Simulation summary

crystal & space group & system & experiment & method & remark & result \\
\hline
N$_5$Ti$_2$V$_3$ & P$\bar{6}$m2, no. 187 & - & - & r2SCAN & - & DOS within ~0.2 eV of E$_F$ 0.231 states/eV per atom; spin polarization near E$_F$ -59.33 %; largest local spin magnetic moment μ$_{spin}$ 0.642 Bohr magnetons \\
Al$_2$PtRu & Fmm2, no. 42 & - & - & PET-MAD-S 1.6 (machine-learned potential) & - & shear modulus (VRH average) 104.0 GPa; VRH-averaged elastic modulus E 264.5 GPa; highest phonon frequency at q = 0 for the cell used in the calculation 419.3 cm-1; E$_{rel}$ (reference: P4/mmm ordering, 67% unlike pairs) 21.27 meV per atom; Poisson's ratio from the Hill-averaged bulk and shear moduli 0.272; longitudinal wave velocity of the polycrystalline aggregate 5.590 km s⁻¹ \\
cubic double perovskite AlNbO$_6$Sr$_2$ & - & - & - & r2SCAN+rVV10 & - & effective mass of electrons 0.92 m_0 \\
AsCdP & C2, no. 5 & - & - & LDA & - & effective mass of electrons 0.26 m_0 \\
RuTa$_6$W$_5$ & Immm, no. 71 & - & - & PBEsol & - & formation energy per atom -0.2 eV atom⁻¹ \\
GeSiO4 & Fdd2 & -1.5% uniaxial strain along [001] & - & vdW-DF-cx & - & volume 15 Å^3/atom \\
AsLa$_2$Se & C2/c, no. 15 & - & - & BEEF-vdW & - & volume 29 Å^3/atom \\
GaMnNi$_2$ & P4/mmm, no. 123 & - & GaMnNi2 (Fm-3m): ordered moment = 3.05 μB (for Mn, 220 K, powder neutron diffraction) & r2SCAN & not the ground state & DOS within ~0.4 eV of E$_F$ 0.480 states/eV per atom; largest local spin magnetic moment μ$_{spin}$ 3.738 Bohr magnetons \\
Kr & P6$_3$/mmc, no. 194 & - & Kr (fcc, Fm-3m): bulk modulus = 3.5 GPa (low temperature) & rVV10 & - & bulk elastic modulus 5 GPa \\
CsTcCl6 & R-3m & - & - & LDA & - & DOS within ~0.2 eV of E$_F$ 1.228 states/eV per atom \\
NiZn$_4$Zr$_5$ & P4/mmm, no. 123 & (001) in-plane biaxial strain of -0.8% & - & r2SCAN & - & unit-cell parameter a 3.268 angstrom; lattice parameter c 16.71 angstrom; crystallographic density D$_x$ 7.224 g cm⁻³; mean NN distance 2.842 angstrom; shortest Ni–neighbor distance in the first coordination shell 2.785 angstrom; first-shell Ni bond distance (max.) 2.785 angstrom \\
SnGaBa$_{2}$P & #11 & - & - & SevenNet-0 (machine-learned potential) & - & bulk elastic modulus 29 GPa \\
Bi$_2$CaCu$_2$Na$_2$ & R$\bar{3}$m, no. 166 & - & - & PET-MAD-S 1.6 (machine-learned potential) & without LO-TO splitting & top zone-centre optical mode 189 cm-1 \\
Hg$_2$Te$_3$Zn & Immm, no. 71 & - & - & PBEsol & - & lowest zone-center optical phonon frequency (negative if imaginary) 21.62 cm-1 \\
Hg$_3$Se$_5$TeZn$_3$ & P3m1, no. 156 & - & - & HSE06 & - & theoretical minimum direct energy gap 0.560 eV \\
In2VF6 & C2/m & spins ferromagnetic & - & HSE06 & - & largest local spin magnetic moment μ$_{spin}$ 1.021 Bohr magnetons \\
CSiTi$_2$ & P6$_3$/mmc, no. 194 & - & - & LDA & doubtful & DOS within ~0.2 eV of E$_F$ 0.379 states/eV per atom \\
hexagonal Si$_2$Y & - & - & volume = 17.53 Å³/atom (diffraction) & PBEsol & - & volume 19 Å^3/atom \\
Nb$_2$P$_3$Ta & Immm, no. 71 & pressurized to 3 GPa & - & r2SCAN & - & DOS within ~0.2 eV of E$_F$ 0.605 states/eV per atom \\
Ag$_4$Cu$_{10}$NiPt & Pm, no. 6 & -1.5% [001] uniaxial strain & - & SevenNet-l3i5 (machine-learned potential) & - & volume 14 Å^3/atom \\
ordered ZnSe$_{0.125}$Te$_{0.875}$ & Pmm2, no. 25 & - & - & MACE-MPA-0 (machine-learned potential) & - & volume 29 Å^3/atom \\
AsB$_3$P$_2$ & Pmm2, no. 25 & - & - & TASK & - & theoretical bandgap 1.4 eV \\
BaO$_9$Sr$_2$Ti$_3$ & P$\bar{3}$m1, no. 164 & (0001) in-plane biaxial strain of +0.8% & - & PBEsol & - & effective mass of electrons 0.56 m_0 \\
As$_2$S$_2$Se & R3m, no. 160 & (0001) in-plane biaxial strain of +0.5% & - & PBEsol+D3 & - & theoretical minimum direct energy gap 0.741 eV \\